Formula; Symmetry; Method; Remark; net spin moment [μB per atom]; experimental value
1T-hafnium(IV) sulfide; -; r²SCAN+rVV10; -; 0.0; -
MgTi₄C₂N₃; Immm, #71; DFT (r2SCAN); -; 0.0; -
Ti₃Ta₂Ir₃O; P6₃/mcm, #193; DFT (PBEsol); -; 0.0; -
Sr₃Lu(BO₃)₃; R-3, #148; hybrid DFT (HSE06); -; 0.0; -
GeSi2O6; C2/c; DFT (r2SCAN); -; 0.0; -
TaPt; P4/nmm, #129; DFT (r2SCAN); -; 0.0; -
6H-barium ruthenium trioxide; P6₃/mmc, #194; DFT (r2SCAN); -; 0.4; BaRuO3 (3C cubic perovskite, Pm-3m): saturation moment per atom 0.16 μB
K₃BiO₃; I-43m, #217; r²SCAN+rVV10; -; 0.0; -
ErNi4B; P6/mmm; DFT (r2SCAN); 4f moments left out; 0.0; saturation moment per atom 1.283 μB (polycrystal, magnetization)
ordered K₀.₅Na₀.₅SrRu₃As₃; P4mm, #99; r²SCAN+rVV10; -; 0.0; -
iridium(III) sulfate; P2₁/c, #14; hybrid DFT (HSE06); -; 0.0; -
La₅Tl₃; P4/ncc, #130; DFT (r2SCAN); -; 0.0; -
(COS)₂(CO₂)₉; P-1, #2; r²SCAN+rVV10; -; 0.0; -
Ti₃WCo₂O; Fd-3m, #227; DFT (r2SCAN); -; 0.5; -
BaPdSe; P2₁3, #198; DFT (r2SCAN); -; 0.0; -
Ag4HgCdGe2S8; P-4; DFT (r2SCAN); -; 0.0; -
CdSb₂O₆; P321, #150; r²SCAN+rVV10; -; 0.0; -
InGeAsO6; P312; hybrid DFT (HSE06); -; 0.0; -
Y7Cu16TiO32; P1; r²SCAN+U; the magnetic order is undecided; 0.1; -
AlReO₄; P2/c, #13; DFT (r2SCAN); -; 0.0; -
BaCuInS₃; Cm, #8; r²SCAN+rVV10; -; 0.0; -
Al₃RuO₆; C2, #5; DFT (r2SCAN); -; 0.0; -
KSc₃S₅; Pnma, #62; r²SCAN+rVV10; -; 0.0; -
Pb3Ru3O11; Pn-3; DFT (r2SCAN); the magnetic order is undecided; 0.0; -